antiperovskite Ti3AlN, at 6 GPa by PET-MAD-S 1.6 (machine-learned potential) -> V/N 13.4 Å3/atom
BaPbSn2O6 in Pm, #6, on the lattice of BaPbTi2O6 by GGA-PBEsol -> me* 0.28 m_e
MoSe2, freestanding sheet, on the lattice of MoS2 by GGA-PBEsol -> mean nearest-neighbor separation 2.493 Å, thickness t measured between outermost atomic centres 3.423 Å, average distance from the Se site to its 3 nearest neighbors 2.493 Å
MgAl3B8 in Pmmm, #47, +1.2% biaxial strain in the (001) plane by GGA-PBE -> V/N 8.9 Å3/atom
HfZrCrN3 in Imm2 by SevenNet-l3i5 (machine-learned potential) (remark: without LO-TO splitting) -> maximum zone-center phonon frequency (no LO-TO splitting) 746 1/cm
cristobalite-like BPO4 by GGA-PBEsol -> elastic constant C33 158.8 GPa, elastic constant C44 61.22 GPa, ν_VRH 0.109, polycrystalline longitudinal sound velocity 7.029 km/s, shear sound speed (polycrystalline) 4.656 km/s, elastic Debye temperature θD 688.4 K
Sn5Ge3Si4 in P3m1 by MACE-MPA-0 (machine-learned potential) -> V/N 27.1 Å3/atom
In3GaS4, sheet, +1% biaxial strain in its plane by GGA-PBE -> me* 0.24 m_e
eskolaite (Cr2O3), at 10 GPa by PET-OMat-S (machine-learned potential) -> V/N 9.8 Å3/atom [observed: Cr2O3 (R-3c) at ambient pressure: volume 9.66 Å³/atom (diffraction)]
LiCaN in Pnma, #62 by HSE06@PBE -> computed bandgap energy 2.55 eV
rock salt ZnO by LDA -> bulk modulus K 208 GPa [observed: bulk modulus 202.5 GPa (powder, 300 K, high-pressure X-ray diffraction)]
Zr3Al3C5 in P63/mmc, #194, at 1.5 GPa by r²SCAN -> length of lattice vector a 3.341 Å, c-axis lattice parameter 27.55 Å, density 5.171 g/cm3, mean nearest-neighbor separation 2.138 Å, smallest first-neighbour distance of zirconium 2.299 Å, longest Zr bond length in the first coordination shell 2.487 Å [observed: Zr3Al3C5 (P63/mmc) at ambient pressure: a = 3.347, c = 27.642 Å (powder, X-ray diffraction), density 5.02 g/cm³ (ceramic)]
Hg2SeTe in P-4m2, -1.5% uniaxial strain along [001] by GGA-PBE -> lowest Γ-point phonon frequency excluding acoustic modes (imaginary reported as negative) 18.25 1/cm
TaPbS2 in P63/mmc, #194 by GGA-PBEsol -> V/N 21.2 Å3/atom
beta-Si3N4, -2.4% biaxial strain in the (10-10) plane, other dimensions held by RPBE -> computed bandgap energy 4.48 eV [observed: unstrained Si3N4 (amorphous): band gap 5.0 eV (approximate value)]
defect chalcopyrite ZnGa2S4, +2% biaxial strain in the (001) plane by GGA-PBEsol -> computed minimum direct energy gap 2.160 eV
ScYO3 in R3c, #161, -2.25% uniaxial strain along [0001] by GGA-PBEsol -> me* 0.93 m_e
R8 Si in R-3, #148 by LDA -> ΔE vs. the cubic diamond phase 119.5 meV per atom
WMoS3Se in P3m1, #156 by HSE06@PBE -> computed bandgap energy 1.21 eV
W4SSe7 in Cm, #8, +3% uniaxial strain along [100] by GGA-PBEsol -> computed bandgap energy 0.95 eV
InAl2F9 in P4/mmm, #123 by LDA -> me* 0.68 m_e
Ag3Hg in Pm-3m by PET-OMAD-S (machine-learned potential) -> V/N 17.5 Å3/atom
Cd6HgTe7 in R3m, #160, +1.5% uniaxial strain along [0001] by GGA-PBE -> length of lattice vector a 4.674 Å, c-axis lattice parameter 81.58 Å, density 5.708 g/cm3, mean nearest-neighbor separation 2.876 Å, smallest first-neighbour distance of tellurium 2.873 Å, longest Te bond length in the first coordination shell 2.897 Å
hcp Mg in P63/mmc, +1.5% uniaxial strain along [11-20] by LDA -> V/N 21.7 Å3/atom [observed: unstrained Mg (P63/mmc): volume 23.79 Å³/atom (diffraction)]
YAlO3 in R-3c, #167 by r²SCAN (remark: doubtful: it includes the strain energy of another functional's geometry) -> ΔE (vs. Pm-3m phase) -103.6 meV per atom
rock-salt NaCl in Fm-3m by PBE+SOC (remark: without LO-TO splitting) -> maximum zone-center phonon frequency (no LO-TO splitting) 170 1/cm [observed: NaCl (Fm-3m): highest zone-centre phonon 164 cm⁻¹ (film, far-infrared transmission)]
TiTaSi4 in Amm2, #38, +1.5% biaxial strain in the (001) plane by GGA-PBE -> mean density of states in a window of roughly ±0.2 eV centred on EF 0.435 states/eV per atom
Ba3N in P63/mcm, #193, +1% uniaxial strain along [0001] by GGA-PBE -> mean density of states in a window of roughly ±0.2 eV centred on EF 0.782 states/eV per atom, E_strain 0.638 meV per atom, tension-positive uniaxial stress 0.493 GPa
SbBN2 in Pmmn, #59, on the lattice of AlBN2 by rev-vdW-DF2 -> mean density of states in a window of roughly ±0.2 eV centred on EF 0.134 states/eV per atom
NaLiTaNbO6 in R3, #146 by PET-OMAD-S (machine-learned potential) -> V/N 11.3 Å3/atom
NaLaTi2O6 in P4/mmm, #123 by HSE -> computed bandgap energy 3.48 eV
LaCN2Cl in P21/m by GGA-PBE -> computed minimum direct energy gap 3.688 eV